Crystal; Space group; System; Functional; Remark; Result; experiment
rhombohedral LaBiO2 (lanthanum bismuth oxide); R-3m; -; MACE-MPA-0 (machine-learned potential); -; softest optical mode frequency at q = 0 (negative if unstable) 32.58 1/cm; -
cubic Pd3In intermetallic; Pm-3m; uniaxially strained by +0.8% along [111]; HSE03; -; "mean density of states in a window of roughly ±0.2 eV centred on EF 0.512 states/eV per atom; average vF 5.390 10⁵ m/s"; -
reidite (ZrSiO4); I41/a; 12 GPa; DD-r²SCANH; -; calculated energy band gap 7.10 eV; ZrSiO4 (I41/amd) at ambient pressure: band gap = 7.1 eV (estimate from synchrotron-excited luminescence spectra)
GaBN2; P-4m2; -; PET-MAD-S 1.6+D3(BJ) (machine-learned potential); -; formation energy per atom -0.72 eV per atom; -
rhombohedral KClF6; R-3m; -; vdW-DF3-opt1; -; calculated Eg^dir 3.479 eV; -
orthorhombic CaYAg2Ga4 intermetallic; Amm2; -; MS0; -; mean density of states in a window of roughly ±0.2 eV centred on EF 0.302 states/eV per atom; -
tetragonal Pb3Ge2Sn; I-4m2; -; SevenNet-0 (machine-learned potential); -; formation energy per atom 0.19 eV per atom; -
orthorhombic Sb2O5; Cmmm; -; DFT-r2SCAN; doubtful: the gap is so narrow that the bands may be crossed or inverted; calculated energy band gap 0.11 eV; Sb2O5 (phase not stated): band gap = 3.0 eV (anodic passive film on the metal)
monoclinic Ni4Ru2WNbSi10; C2; -; DFT-PBEsol; -; formation energy per atom -0.37 eV per atom; -
tetragonal MnPd6In intermetallic; I4mm; -; DFT-r2SCAN; -; "mean density of states in a window of roughly ±0.4 eV centred on EF 0.659 states/eV per atom; degree of spin polarisation around EF -5.38 %; largest atomic spin magnetic moment 4.150 μB"; -
orthorhombic ordered HgSe0.125Te0.875; Fmm2; -; MACE-MPA-0 (machine-learned potential); -; "VRH shear modulus G 14.24 GPa; E_VRH 37.90 GPa; Poisson's ratio from the Hill-averaged bulk and shear moduli 0.331; speed of sound (longitudinal, polycrystalline) 2.766 km s⁻¹; vt (polycrystal) 1.390 km s⁻¹; Debye temperature from elastic wave velocities 140.2 K"; -
trigonal Zr2PdMn3Al2 intermetallic; P3m1; ferromagnetic; MS0; doubtful: it includes the strain energy of another functional's geometry; formation energy per atom -0.33 eV per atom; -
C6F4I2; P21/c; at 2 GPa; HSE06+D3; -; "a 7.769 Å; b 5.851 Å; unit cell dimension c 8.584 Å; ρ 3.470 g/cm^3; average nearest-neighbor distance 1.463 Å; minimum first-shell coordination distance d_min of C 1.335 Å"; C6F4I2 (P21/c): a = 6.219, b = 11.617, c = 5.788 Å (180 K, X-ray diffraction, on the paper's own axes)
tetragonal TaAu intermetallic; P4/mmm; -; DFT-r2SCAN; -; "mean density of states in a window of roughly ±0.2 eV centred on EF 0.609 states/eV per atom; average vF 6.724 10⁵ m/s; VRH shear modulus G 80.01 GPa; E_VRH 213.2 GPa; elastic tensor component C11 326.4 GPa; elastic tensor component C12 133.1 GPa"; -
triclinic AlTe2 (aluminum telluride); P-1; -; r²SCAN+D3(BJ); -; bulk elastic modulus 18 GPa; -
triclinic CuAu2AsO4; P1; -; DFT-PBEsol; doubtful; unit cell dimension c 5.514 Å; -